DFT results

1. orthorhombic Cu-Co-Sn compound Cu5CoSn2 (Pmm2, #25): BLYP total DOS at the Fermi energy 0.614 states/eV per atom
2. hexagonal CdSe2Si (P-6m2, #187), -3% strain along [0001], no Poisson relaxation: rev-vdW-DF2 uniaxial normal stress (compression negative) -2.663 GPa
3. SnSi2O6 (C222), at 2 GPa: CHGNet 0.3.0 (machine-learned potential) cell volume per atom 16.4 Å^3/atom
4. cubic BaTiO3 (Pm-3m): DFT (r2SCAN) electron band mass 0.62 mₑ [measured: BaTiO3 (phase not stated): electron mass = 10 m_e (smallest effective mass, slightly oxygen-deficient)]
5. Cd4Se3Te (Cm), +2.25% shear strain between [010] and [100]: DFT (PBEsol) calculated VBM–CBM gap 0.25 eV
6. hexagonal gallium(III) nitride (P-6m2, #187): r2SCAN+rVV10 cell volume per atom 13.2 Å^3/atom [measured: GaN (P63mc): volume = 11.52 Å³/atom (diffraction)]
7. MnP-type iron arsenide, +1.6% isotropic strain within the (001) plane: DFT (PBEsol) calculated VBM–CBM gap 0.00 eV [measured: unstrained FeAs (Pnma): band gap = 0 eV (metallic, no gap)]
8. MnCu2 (Pnma), +4.5% uniaxial strain along [100]: DFT (LDA) net magnetic moment μ 0.00 μB/atom
9. ordered W0.5Mo0.5Se2, freestanding sheet: DFT (r2SCAN) ionisation energy 5.45 eV
10. orthorhombic yttrium scandium indium nitride YSc3InN5 (Cmcm, #63): DFT (PBEsol) D_calc 5.576 g/cm3, mean nearest-neighbor separation 2.249 Å, lattice parameter a 4.605 Å, lattice parameter b 22.96 Å, length of lattice vector c 4.605 Å
11. monoclinic ordered Sn0.5Si0.5O2 (C2, #5), +0.8% strain applied along the [010] axis: DFT (PBEsol) cell volume per atom 18.2 Å^3/atom
12. rhombohedral ordered Sn0.2Ge0.2Si0.6 (R3m, #160): MACE-MPA-0 (machine-learned potential) enthalpy of formation 0.11 eV per atom